Simulation summary

formula, symmetry, theory, mean atomic volume [Å³/atom], experiment
Zr3Ir2NiZnAl2, Amm2, r2SCAN, 17, -
PtPd3, I4/mmm, EAM (force field), 15, -
Al3In2GaN2As4, Cm, PET-OMAD-S (machine-learned potential), 20, -
Pt2AuAg8, C2/m, EAM (force field), 16, -
RbLiPdF6, P312, HSE06, 17, -
W2S2SeTe, Cm, HSE06+D3, 20, -
SrYCuSeTe2, Cmcm, PET-OMat-S+D3(BJ) (machine-learned potential), 26, -
Ba3Sr5Mg, Imm2, PET-MAD-S 1.6 (machine-learned potential), 53, -
Au3Zn, Pm-3m, SG4, 16, Au3Zn (Cmce): volume 16.26 Å³/atom (diffraction)
β-CuCNS, R3m, PET-OMat-S (machine-learned potential), 18, CuCNS (Pbca): volume 16.53 Å³/atom (diffraction)
HfTiPt9In, I4/mmm, r2SCAN, 16, -
MgGaAlSe2STe, P1, HSE06, 26, -
AgCu5, Amm2, r2SCAN, 13, -
Hg3Zn2Te5, C2, r2SCAN, 32, -
Al3InGa6P10, P1, HSE06, 21, -
Sr2Sb2O4BrCl, Pm, HSE06, 22, -
MoCu4, I4/mmm, r2SCAN, 12, -
HfSn2SiO8, Immm, PBEsol, 11, -
Ge8S3Se3Te2, Cm, r²SCAN+rVV10, 24, -
KNa2Pb2Cl8, P-1, PET-MAD-S 1.6 (machine-learned potential), 31, -
Hf2MoZn2, Cmmm, PBEsol, 17, -
Ca2Cu8SbAs3, Amm2, PBEsol, 16, -
IrAl3, Cmcm, PBEsol, 15, -
hexagonal Gd2O3, P-3m1, MACE-MPA-0 (machine-learned potential), 14, "Gd2O3 (Ia-3): volume 15.80 Å³/atom (293 K, diffraction)"
Fr4Na3AgS4, C2/m, r2SCAN, 36, -
Co5PtNi2, Cm, PET-OMat-S (machine-learned potential), 12, -
Ba2Ru3O10, C2/m, r2SCAN, 14, -
SnZnGe2O6, C2/c, PBEsol, 15, -
TaMoReSe6, Cm, PET-OMAD-S+D3(BJ) (machine-learned potential), 19, -
Hf2NbVN4, Cm, r2SCAN, 11, -
AuCu4, Immm, r²SCAN+D4, 13, -
Mo5S6Se4, Cm, PET-MAD-S 1.6+D3(BJ) (machine-learned potential), 19, -